Computed values

PET-OMAD-S (machine-learned potential) predicts that KVSO6 (space group P212121) has a volume per atom of 14.2 Å³/atom. PBE+D3(BJ) gives ordered W₀.₅Mo₀.₅S₂ (space group R3m) a theoretical smallest direct gap of 1.562 eV. Measurements on W0.5Mo0.5S2 (alloy, P63/mmc) find a smallest direct gap of 1.85 eV (photoluminescence). PBE+U predicts that Li₄TaFe₃O₈ (space group P2) has a largest single-site spin moment (m_max) of 4.270 μB. DFT-LDA predicts that cuprite copper(I) oxide ((001)-plane biaxial strain: +3%) has a theoretical energy band gap of 0.32 eV. As measured, unstrained Cu2O (Pn-3m) has a band gap of 2.0 eV (0 K). GGA-PBE gives Cs₂Ni₃ZrF₁₂ (space group R3̄m) a formation enthalpy of -2.53 eV per atom. PBE+D3(BJ) gives FeNbAs2Cl2 (space group P-6m2) (+2% biaxial strain in the (0001) plane) an electronic DOS in a window of about ±0.2 eV centered on the Fermi energy of 0.566 states/eV per atom, a spin polarization near E_F of 24.44 %, a largest single-site spin moment (m_max) of 0.519 μB, a strain energy of 4.532 meV/atom and an average in-plane stress (tensile positive) of 2.145 GPa. DFT-LDA predicts that Ni₂InSb (space group P2₁) has an electronic DOS in a window of about ±0.2 eV centered on the Fermi energy of 0.488 states/eV per atom. PET-MAD-S 1.6 (machine-learned potential) predicts that MgHgCu (space group Imma) has a B_0 of 80 GPa. DFT-LDA gives MnCo₂O₄ (space group I4₁/amd) a largest single-site spin moment (m_max) of 3.300 μB. GGA-PBEsol predicts that ZnSiS₃ (space group Cc) (uniaxial strain ∥ [001]: +3%, transverse dimensions constant) has a strain energy of 5.681 meV/atom and a uniaxial stress (+ tensile, − compressive) of 3.085 GPa. PET-OMAD-S (machine-learned potential) gives Cu2TlInSe4 (space group I-4) (-2.4% uniaxial strain along [001]) a strain energy of 1.285 meV/atom and a uniaxial stress (+ tensile, − compressive) of -0.657 GPa. rSCAN predicts that SnSi3O8 (space group C2) (remark: doubtful: it includes the strain energy of another functional's geometry) has a formation enthalpy of -2.65 eV per atom. GGA-PBE gives zinc-blende boron phosphide (space group F4̄3m) an isotropic shear modulus μ (Hill approximation) of 161.7 GPa, a Hill Young's modulus E_H of 364.3 GPa, an elastic stiffness constant C11 of 339.6 GPa, an elastic stiffness constant C12 of 73.89 GPa and an elastic stiffness constant C44 of 184.4 GPa. Experimentally, BP (F-43m) has a shear modulus of 157 GPa (polycrystal, derived from nanoindentation modulus and X-ray bulk modulus), a Young's modulus of 362 GPa (polycrystal, nanoindentation), a C11 of 315 GPa (293 K), a C12 of 100 GPa (293 K) and a C44 of 190 GPa (single crystal, picosecond interferometry at room temperature). r²SCAN predicts that rhombohedral bismuth ferrite (uniaxial strain ∥ [0001]: +1%) (remark: not the ground state) has a mean transverse strain ε_trans of -0.150 %. GGA-PBEsol predicts that α-germanium telluride (space group R3m) has a B_0 of 44 GPa. Measurements on GeTe (R3m) find a bulk modulus of 35 GPa (synchrotron powder XRD in a diamond anvil cell). GGA-PBEsol predicts that Sn2Ge5S7 (space group C2/m) has a volume per atom of 20.4 Å³/atom. TPSS predicts that Al₄Nb₃C₆ (space group R3̄m) has an electronic DOS in a window of about ±0.4 eV centered on the Fermi energy of 0.261 states/eV per atom. PET-OMat-S (machine-learned potential) gives CrTiCN (space group Pmmm) ((001)-plane biaxial strain: +2.4%) a volume per atom of 9.9 Å³/atom. GGA-PBE predicts that HfZrN2 (space group C2/m) (on the lattice of HfTiN2) has an electronic DOS in a window of about ±0.4 eV centered on the Fermi energy of 0.276 states/eV per atom. GGA-PBE gives AuCr₂GaO₄ (space group C2/m) (remark: not the ground state) a magnetic moment per atom of 0.72 μB per atom. rev-vdW-DF2 gives Ag₂HfMoF₁₂ (space group Cmmm) (uniaxial strain ∥ [010]: +2%) a strain energy of 0.178 meV/atom and a uniaxial stress (+ tensile, − compressive) of 0.287 GPa. vdW-DF-C09 gives KBiRu₂O₆ (space group Imm2) (uniaxial strain ∥ [001]: -3%) an electronic DOS in a window of about ±0.2 eV centered on the Fermi energy of 0.599 states/eV per atom, a spin polarization near E_F of -13.27 % and a largest single-site spin moment (m_max) of 1.047 μB. rev-vdW-DF2 predicts that InGa3S4 (space group P3m1) (on the lattice of InGa3Se4) has a theoretical smallest direct gap of 0.553 eV. GGA-PBEsol gives ordered Mo₀.₅W₀.₅O₃ (space group P4/mmm) (remark: doubtful: the gap is so narrow that the bands may be inverted) a hole eff. mass (directional harmonic avg.) of 1.869 m₀. PET-MAD-S 1.6 (machine-learned potential) gives ScInAl₄N₆ (space group Cm) (remark: without LO-TO splitting) a highest optical phonon frequency at Γ of 733 cm⁻¹. GW (G0W0@PBE) predicts that ordered Sn₀.₂Si₀.₈C (space group P3m1) has a theoretical smallest direct gap of 3.224 eV. EAM (force field) gives CoPd₂Ni (space group Cm) a B_0 of 173 GPa. MACE-MPA-0 (machine-learned potential) predicts that EuZnGe (space group Immm) has a volume per atom of 23.4 Å³/atom. HSE gives Ba₂ZrTiO₆ (space group Pmm2) a theoretical smallest direct gap of 4.274 eV. SevenNet-l3i5 (machine-learned potential) predicts that cubic perovskite KPbCl₃ has a lowest Γ-point phonon frequency excluding acoustic modes (imaginary reported as negative) of -50.83 cm⁻¹. GGA-PBEsol predicts that ordered Hf₀.₅Zr₀.₅O₂ (space group P2₁/c) ((001)-plane biaxial strain: +3%, cell clamped out of plane) has an average in-plane stress (tensile positive) of 12.22 GPa. r²SCAN predicts that PbSnS₂ (space group P4mm) has a theoretical smallest direct gap of 0.789 eV.